First-principles data

crystal & space group & method & remark & calculated bandgap energy [eV] & expt. \\
\hline
AgAl(SeO4)2 & C2/m & DFT-r2SCAN & - & 2.39 & - \\
BaLaAgSe2S & Cmcm & r2SCAN+rVV10 & - & 1.87 & - \\
scandium rhodium oxide ScRh₃O₆ & Cmmm & DFT-r2SCAN & - & 0.00 & - \\
Mo3Te4Se2 & P3m1 & r2SCAN+rVV10 & - & 0.38 & - \\
strontium magnesium hydride Sr₆Mg₇H₂₆ & C2/m & DFT-r2SCAN & - & 3.49 & - \\
thallium tin bromide TlSn₂Br₅ & I4/mcm & r2SCAN+rVV10 & - & 2.51 & - \\
CaCoOS & P6₃mc & DFT-r2SCAN & - & 1.30 & - \\
magnesium nitride Mg₃N₂ & R3̄c & DFT-r2SCAN & - & 1.82 & Mg3N2 (Ia-3): band gap = 2.8 eV \\
barium titanium oxide BaTiO₃ & Amm2 & DFT-r2SCAN & - & 2.66 & BaTiO3 (P4mm): band gap = 3.05 eV (ceramic, 298 K) \\
strontium iron titanium oxide Sr₆FeTi₃O₁₄ & P4mm & r2SCAN+U & - & 0.00 & - \\
2H-SnS₂ & - & r2SCAN+rVV10 & - & 1.73 & band gap = 2.25 eV (2H polytype, hexagonal layered, single crystal, 300 K, FTIR optical absorption) \\
zirconium nitride Zr₃N₂ & Immm & DFT-r2SCAN & - & 0.00 & - \\
praseodymium bromide PrBr₃ & P6₃/m & r2SCAN+rVV10 & 4f levels left out & 3.86 & - \\
barium calcium tungsten oxide Ba₂CaWO₆ & C2/m & DFT-r2SCAN & - & 3.34 & Ba2CaWO6 (I4/m): band gap = 3.6 eV (powder, diffuse reflectance) \\